DFT results

Crystal & Symmetry & System & lab value & Method & Remark & Result \\
\hline
beta-quartz SiO$_2$ & - & - & volume = 13.23 Å³/atom (diffraction) & Vashishta (force field) & - & volume 13.3 Å³/atom \\
SnHfSrBaO$_6$ & I$\bar{4}$ & - & - & DFT-PBE & - & volume 14.2 Å³/atom \\
CuNaRbBr$_4$ & I$\bar{4}$m2 & - & - & DFT-r2SCAN & doubtful: it includes the strain energy of another functional's geometry & formation energy -1.22 eV/atom \\
HfSeTe & P3m1 & ε = +3% along [11$\bar{2}$0], all other strain components zero & - & optB88-vdW & - & density of states within about 0.2 eV of the Fermi level 0.169 states/eV per atom \\
As$_2$Se$_3$ & - & sheet, +1.6% uniaxial strain along the shortest lattice vector & - & PET-MAD-S 1.6 (machine-learned potential) & doubtful: it relaxed to a cell whose proportions differ from the given one's by over 8% & energy relative to the unstrained cell 0.288 meV/atom; uniaxial stress, positive in tension 0.105 N/m \\
ordered Mg$_{0.8}$Zn$_{0.2}$O & Immm & - & - & DFT (LDA) & - & shear modulus (Hill average) 122.0 GPa; Young's modulus (Hill average) 299.0 GPa; Poisson's ratio (Hill average) 0.226; longitudinal speed of sound in a polycrystal 8.818 km/s; transverse speed of sound in a polycrystal 5.248 km/s \\
SnZrSe$_4$ & P$\bar{4}$m2 & under an applied pressure of 3 GPa & - & DFT-PBE & - & computed band gap 0.00 eV \\
NbTi$_2$N$_3$ & I4/mmm & (001) in-plane biaxial strain of +0.75% & - & DFT-PBEsol & - & volume 9.9 Å³/atom \\